K2NiF4-type K2CoF4: calculated and measured properties

Néel temperature
- calculated, r2SCAN+U fit to orders, Monte Carlo: 56 K
- lab: 107 K (by magnetic measurements)
- lab: 108 K (neutron diffraction)